{"formula": "In2YKCl6", "sg": "R3", "case": "Tl replacing In (site 2 of 2), 1 in 6", "xc": "hybrid DFT (HSE06)", "calculated largest eigenvalue gap in the neighborhood of the Fermi level [eV]": 4.696, "calculated E_gap (HOMO-LUMO) [eV]": 4.696}
{"formula": "YGe2NbO8", "sg": "I-4m2", "xc": "PBE0", "calculated largest eigenvalue gap in the neighborhood of the Fermi level [eV]": 5.291, "calculated E_gap (HOMO-LUMO) [eV]": 5.291}
{"formula": "Ga6P3As2Sb", "sg": "Pmm2", "xc": "hybrid DFT (HSE06)", "calculated largest eigenvalue gap in the neighborhood of the Fermi level [eV]": 1.407, "calculated E_gap (HOMO-LUMO) [eV]": 1.407}
{"formula": "BaOsTeO6", "sg": "P312", "xc": "DFT-LDA", "calculated largest eigenvalue gap in the neighborhood of the Fermi level [eV]": 0.671, "calculated E_gap (HOMO-LUMO) [eV]": 0.023}
{"formula": "monoclinic Ga2S3", "observed": "band gap = 3.2 eV", "xc": "DFT (r2SCAN)", "calculated largest eigenvalue gap in the neighborhood of the Fermi level [eV]": 2.333, "calculated E_gap (HOMO-LUMO) [eV]": 2.333}
{"formula": "B1 SrO", "case": "As replacing O, 1 in 16", "observed": "undoped SrO (rocksalt, Fm-3m): band gap = 6.1 eV (powder, O K-edge XES and XAS)", "xc": "DFT (PBEsol)", "calculated largest eigenvalue gap in the neighborhood of the Fermi level [eV]": 1.923, "calculated E_gap (HOMO-LUMO) [eV]": 0.000}
{"formula": "B20 RuSi", "case": "Zn replacing Si, 1 in 16", "observed": "undoped RuSi (P213): band gap = 0.31 eV (activated resistivity)", "xc": "hybrid DFT (HSE06)", "calculated largest eigenvalue gap in the neighborhood of the Fermi level [eV]": 0.536, "calculated E_gap (HOMO-LUMO) [eV]": 0.000}
{"formula": "Hg2CdMgTe4", "sg": "P-42m", "xc": "rSCAN", "calculated largest eigenvalue gap in the neighborhood of the Fermi level [eV]": 0.657, "calculated E_gap (HOMO-LUMO) [eV]": 0.657}
{"formula": "AlGa2In3As6", "sg": "Pmm2", "xc": "DFT (r2SCAN)", "calculated largest eigenvalue gap in the neighborhood of the Fermi level [eV]": 0.584, "calculated E_gap (HOMO-LUMO) [eV]": 0.584}
{"formula": "Pb5S2SeTe2", "sg": "C2", "case": "Bi replacing S (site 1 of 2), 1 in 6", "xc": "LAK", "calculated largest eigenvalue gap in the neighborhood of the Fermi level [eV]": 0.727, "calculated E_gap (HOMO-LUMO) [eV]": 0.000}
{"formula": "YNaP2O7", "sg": "P21", "case": "Li replacing Na, 1 in 4", "xc": "hybrid DFT (HSE06)", "remark": "doubtful: the cell isn't fully relaxed", "calculated largest eigenvalue gap in the neighborhood of the Fermi level [eV]": 6.998, "calculated E_gap (HOMO-LUMO) [eV]": 6.998}
{"formula": "ordered Hg0.5Zn0.5Te", "sg": "P1", "case": "neutral vacant Te site (site 2 of 6), 24-atom cell", "xc": "hybrid DFT (HSE06)", "calculated largest eigenvalue gap in the neighborhood of the Fermi level [eV]": 1.295, "calculated E_gap (HOMO-LUMO) [eV]": 1.295}
{"formula": "Bi4Se3O4", "sg": "Amm2", "case": "Sn substituting for Bi (site 1 of 3), 12.5% Sn", "xc": "DFT-LDA", "remark": "doubtful", "calculated largest eigenvalue gap in the neighborhood of the Fermi level [eV]": 0.320}
{"formula": "Ga6AlAsSb6", "sg": "Imm2", "case": "neutral Al-on-Sb antisite (site 2 of 3), 28-atom cell", "xc": "hybrid DFT (HSE06)", "calculated largest eigenvalue gap in the neighborhood of the Fermi level [eV]": 0.217, "calculated E_gap (HOMO-LUMO) [eV]": 0.000}
{"formula": "NiY2F8", "sg": "C2/m", "case": "neutral vacant F site (next to 1 Ni and 1 Y), 33-atom cell", "xc": "DFT (PBEsol)", "remark": "doubtful", "calculated largest eigenvalue gap in the neighborhood of the Fermi level [eV]": 0.906}
{"formula": "HgCd5S2Te4", "sg": "P3m1", "case": "Bi replacing Te (site 4 of 4), 1 in 12", "xc": "hybrid DFT (HSE06)", "calculated largest eigenvalue gap in the neighborhood of the Fermi level [eV]": 0.347, "calculated E_gap (HOMO-LUMO) [eV]": 0.000}
{"formula": "ordered W0.25Mo0.75Se2", "sg": "Imm2", "xc": "DD-r2SCANH", "calculated largest eigenvalue gap in the neighborhood of the Fermi level [eV]": 1.375, "calculated E_gap (HOMO-LUMO) [eV]": 1.375}
{"formula": "orthorhombic perovskite GaLaO3", "case": "Se replacing Ga, 1 in 8", "observed": "undoped GaLaO3 (Pnma): band gap = 4.4 eV", "xc": "PBE0", "calculated largest eigenvalue gap in the neighborhood of the Fermi level [eV]": 2.596, "calculated E_gap (HOMO-LUMO) [eV]": 2.596, "total magnetization of the cell [μB]": 1, "largest local magnetic moment (spin contribution) [μB]": 0.345}
{"formula": "PdCa4O6", "sg": "R-3c", "case": "S replacing O, 1 in 24", "xc": "hybrid DFT (HSE06)", "calculated largest eigenvalue gap in the neighborhood of the Fermi level [eV]": 3.236, "calculated E_gap (HOMO-LUMO) [eV]": 3.236}
{"formula": "ZnCdSeTe", "sg": "Pm", "case": "Li replacing Cd (site 2 of 2), 1 in 8", "xc": "DFT (PBEsol)", "calculated largest eigenvalue gap in the neighborhood of the Fermi level [eV]": 0.768, "calculated E_gap (HOMO-LUMO) [eV]": 0.000}
{"formula": "monoclinic VInO4", "sg": "C2/m", "case": "Te replacing In (site 1 of 2), 25% Te", "xc": "DFT (r2SCAN)", "remark": "doubtful", "calculated largest eigenvalue gap in the neighborhood of the Fermi level [eV]": 1.309}
{"formula": "AlGaCu2Te4", "sg": "I-4", "case": "Sn replacing Al, 1 in 4", "observed": "AlGaCu2Te4 (alloy, I-42d): band gap = 1.42 eV (nanostructure)", "xc": "hybrid DFT (HSE06)", "calculated largest eigenvalue gap in the neighborhood of the Fermi level [eV]": 0.485, "calculated E_gap (HOMO-LUMO) [eV]": 0.000}
{"formula": "GaSnInF6", "sg": "P3", "case": "Pb replacing In, 16.7% Pb", "xc": "r2SCAN+rVV10", "calculated largest eigenvalue gap in the neighborhood of the Fermi level [eV]": 3.030, "calculated E_gap (HOMO-LUMO) [eV]": 0.000}
{"formula": "scheelite-type VYO4", "case": "In replacing Y, 1 in 4", "observed": "undoped VYO4 (I41/amd): band gap = 3.8 eV", "xc": "EV93", "calculated largest eigenvalue gap in the neighborhood of the Fermi level [eV]": 2.716, "calculated E_gap (HOMO-LUMO) [eV]": 2.716}
{"formula": "Cu3Ga3Se2Te4", "sg": "C2", "case": "Ni substituting for Cu (site 3 of 3), 8.33% Ni", "xc": "revPBE0", "remark": "doubtful: differences from other cells or methods may come from unequal k-meshes, smearings or other settings", "calculated largest eigenvalue gap in the neighborhood of the Fermi level [eV]": 1.919, "calculated E_gap (HOMO-LUMO) [eV]": 1.919}
{"formula": "TiK2Br4I2", "sg": "C2/m", "xc": "DFT (PBEsol)", "calculated largest eigenvalue gap in the neighborhood of the Fermi level [eV]": 1.225, "calculated E_gap (HOMO-LUMO) [eV]": 1.225}
{"formula": "Ca3MgO4", "sg": "Pmmm", "case": "Au substituting for Mg, 1 in 4", "xc": "HISS", "remark": "doubtful", "calculated largest eigenvalue gap in the neighborhood of the Fermi level [eV]": 2.677}
{"formula": "ordered CdS0.75Te0.25", "sg": "P-4m2", "case": "As replacing S (site 2 of 2), 1 in 12", "xc": "r2SCAN+D4", "calculated largest eigenvalue gap in the neighborhood of the Fermi level [eV]": 0.993, "calculated E_gap (HOMO-LUMO) [eV]": 0.000}
{"formula": "InGeO3", "sg": "P-31m", "case": "Sb replacing Ge, 1 in 6", "xc": "DFT-LDA", "calculated largest eigenvalue gap in the neighborhood of the Fermi level [eV]": 0.710, "calculated E_gap (HOMO-LUMO) [eV]": 0.000}
{"formula": "In3GaSe4", "sg": "P1", "case": "neutral Se vacancy (site 2 of 8), 32-atom cell", "xc": "rVV10", "calculated largest eigenvalue gap in the neighborhood of the Fermi level [eV]": 0.296, "calculated E_gap (HOMO-LUMO) [eV]": 0.296}
{"formula": "ZnKP", "sg": "P-6m2", "case": "Hg replacing Zn, 4.17% Hg", "xc": "r2SCAN+D4", "calculated largest eigenvalue gap in the neighborhood of the Fermi level [eV]": 1.169, "calculated E_gap (HOMO-LUMO) [eV]": 1.169}
{"formula": "ordered Sn1.5Si1.5N4", "sg": "C2", "case": "neutral vacant Sn site (site 2 of 2), 28-atom cell", "xc": "r2SCAN0", "calculated largest eigenvalue gap in the neighborhood of the Fermi level [eV]": 2.685, "calculated E_gap (HOMO-LUMO) [eV]": 2.685, "total magnetization of the cell [μB]": 4, "largest local magnetic moment (spin contribution) [μB]": 0.612}